Computed values

At the PBEsol level, wurtzite ZnS(10-10) surface (P63mc, No. 186) (13.1 Å thick film) shows a surface energy per unit area of 0.5 J m⁻².
According to PBE, neutral S_i in hexagonal Nb4VS8 (P63/mmc, No. 194) (supercell size: 26 atoms) has a D(E) averaged from about 0.4 eV below to about 0.4 eV above EF of 0.238 states/eV per atom, a spin polarisation near the Fermi level of 47.06 %, a total spin moment per cell of 2.44 μB and a largest local spin magnetic moment μ_spin of 1.956 μB.
According to PBE, orthorhombic ordered Hf0.5Ti0.5N(001) surface (Pmmn, No. 59) (18.7 Å thick film) has a D(E) averaged from about 0.2 eV below to about 0.2 eV above EF of 0.470 states/eV per atom.
At the HSE06 level, trigonal In2GaPAs2(11-20) surface (P3m1, No. 156) (8.3 Å thick film) shows a CBM depth below vacuum of 3.6 eV.
According to PBE, orthorhombic ordered In0.75Al0.25Sb0.25P0.75 (Pmm2, No. 25) has an enthalpy of mixing ΔH_mix from the Pmm2 end members In3AlP4 and In3AlSb4 of 38.02 meV atom⁻¹.
At the r2SCAN level, trigonal TaNbCN(11-20) surface (P3m1, No. 156) (6.0 Å thick film) shows a D(E) averaged from about 0.2 eV below to about 0.2 eV above EF of 0.473 states/eV per atom.
According to r2SCAN+D3(BJ), tetragonal ordered In0.8Al0.2P0.4As0.6(100) surface (I-4m2, No. 119) (8.4 Å thick film) has an ionization potential of 5.3 eV.
According to PBEsol, tetragonal Sr2TiSnO6 (I4/m, No. 87) has a cell volume per atom of 13 Å^3/atom.
According to r2SCAN, the (10-10) surface of K2TiF6 (P-3m1) (19.8 Å film) has a ⟨dNN⟩ of 2.067 Å, a film thickness t from the outermost nuclear positions of 17.92 Å and a shortest interatomic contact of 1.851 Å.
At the HSE06@PBE level, a sheet of 4H-PbI2 (P63mc) (2 layers) shows a calculated VBM–CBM gap of 3.1 eV. As measured, PbI2 (P63mc) has an optical gap of 2.58 eV (nanostructure, 3 layers, 3 nm, 4 K, exciton photoluminescence peak wavelength).
According to PBEsol, hexagonal ordered Hf0.25Zr0.75(11-20) surface (P-6m2, No. 187) (7.9 Å thick film) has an electron work function of 3.2 eV.
According to LDA, a 2D sheet of gamma-GaSe (R3m, No. 160) (3 monolayers) (remark: doubtful) has an ionization potential of 5.3 eV. Measurements on GaSe (phase not stated) find an ionisation energy of 5.4 eV.
According to PBEsol, Ti3CN2 (Immm) has a D(E) averaged from about 0.2 eV below to about 0.2 eV above EF of 0.353 states/eV per atom.
According to PBE, hexagonal PbGe2C (P-6m2, No. 187) has a lattice parameter a of 3.929 Å, a c of 13.00 Å, a ρ of 6.965 g/cm^3, a ⟨dNN⟩ of 2.204 Å and a shortest interatomic contact of 1.979 Å.
At the PBE level, monoclinic ordered YSc0.5In0.5N2(010) surface (C2/m, No. 12) (5.0 Å thick film) (remark: doubtful: it includes the strain energy of another functional's geometry) shows a surface energy per unit area of 2.3 J m⁻².
According to PET-MAD-S 1.6 (machine-learned potential), monoclinic ordered Ge1.25Si0.75C (Pm, No. 6) has a ΔEf of 0.5 eV/atom.